Simulation summary

compound	symmetry	case	functional	remark	result	experiment
Cu<sub>8</sub>Fe<sub>2</sub>O<sub>21</sub>P<sub>4</sub>	C2	-	r2SCAN+U	-	mass per unit volume 4.32 g/cm^3; energy relative to the most stable decomposition products 16 meV per atom	-
VCo<sub>2</sub>Ge	Fm-3m	-	r2SCAN	-	volume 11.7 Å^3/atom	-
CsAs<sub>2</sub>Te<sub>4</sub>(103) surface	P-1	-	r2SCAN+rVV10	-	surface energy γ 0.23 J/m2	-
GaS	R3m	-	r2SCAN	-	r2SCAN electron-phonon coupling constant λ at a doping of 0.05 holes per atom 0.259; logarithmic average phonon frequency ω<sub>log</sub> at 0.05 holes per atom in r2SCAN 14.9 meV; anisotropic T<sub>c</sub> at a doping of 0.05 holes per atom (r2SCAN) 0.0 K; r2SCAN-calculated critical temperature for superconductivity at a hole doping level of 0.05 per atom 0.0 K	-
Cu<sub>3</sub>ZnP<sub>4</sub>O<sub>14</sub>	P1	-	r2SCAN+U	-	modulus of rigidity (G) 49 GPa; Young's modulus 124 GPa	-
ScPt2Si	Pnma	-	r2SCAN	-	modulus of rigidity (G) 69 GPa; Young's modulus 183 GPa	-
Pt<sub>3</sub>Ca	Pm-3m	-	r2SCAN	-	magnetic moment per atom 0.00 μ_B/atom	-
BaAu3Cd2	Pnma	(100) surface	r2SCAN	-	work function 3.50 eV	-
Sr2AlSbO6	Fm-3m	-	r2SCAN	-	volume 11.7 Å^3/atom	-
ecandrewsite (TiZnO<sub>3</sub>)	-	-	r2SCAN+rVV10	-	phononic thermal conductivity κ<sub>ph</sub> parallel to the crystallographic a axis at 300 K from the BTE at the r2SCAN level 7.18 W/mK; lattice thermal conductivity along the b axis at 300 K (BTE, r2SCAN) 7.18 W/mK; c-axis κ<sub>lat</sub> at 300 K from first-principles Boltzmann transport (r²SCAN) 6.05 W/mK; phonon mean-free-path at a normalised accumulated thermal conductivity of 0.5 at 300 K (Peierls–Boltzmann equation, r²SCAN) 38.0 nm; average lattice thermal conductivity κ<sub>L</sub> at 300 K without isotope scattering (Boltzmann transport equation, r2SCAN) 6.87 W/mK; four-phonon contribution to the total scattering rate of heat-carrying phonons at 300 K (BTE, r2SCAN) 11.6 %	-
lithium niobate-type TiMgO<sub>3</sub>	-	-	HSE06	-	volume 10.1 Å^3/atom	TiMgO3 (R-3): volume = 10.26 Å³/atom (diffraction)
chalcopyrite SnCdAs<sub>2</sub>	-	temperature: 300	HSE06	-	four-phonon scattering fraction for heat-carrying phonons at 300 K (BTE, HSE06) 17.6 %; Λ<sub>50</sub> at 300 K (phonon BTE, HSE06) 268.7 nm	-
Ba5Ta2O10	Cmc21	(001) surface	r2SCAN	may be polar	surface energy γ 1.23 J/m2	-
Heusler SnNi<sub>2</sub>Mg	-	-	r2SCAN	-	modulus of rigidity (G) 55 GPa; Young's modulus 145 GPa	-
diamond (C)	-	-	Boltzmann equation in r2SCAN	-	coherence fraction κ<sub>C</sub>/(κ<sub>P</sub> + κ<sub>C</sub>) at 300 K from r2SCAN BTE calculations 0.00 %; anisotropy factor κ<sub>lat</sub>(max)/κ<sub>lat</sub>(min) at T = 300 K from the BTE with the r2SCAN meta-GGA 1.00; lattice thermal conductivity along the least conductive direction at 300 K (BTE, r2SCAN) 2320.69 W/mK; r2SCAN average phonon linewidth-to-frequency ratio at 300 K 0.0 %; mean phonon thermal conductivity at 300 K calculated with the r2SCAN functional 2320.69 W/mK	thermal conductivity = 2000 W/(m K) (diamond, 293 K)
Ag<sub>2</sub>Ba<sub>2</sub>Se<sub>3</sub>	C2/m	-	HSE06, with r2SCAN's spin-orbit correction	-	computed absorber energy bandgap (E<sub>g</sub>) in the photodiode 2.01 eV	-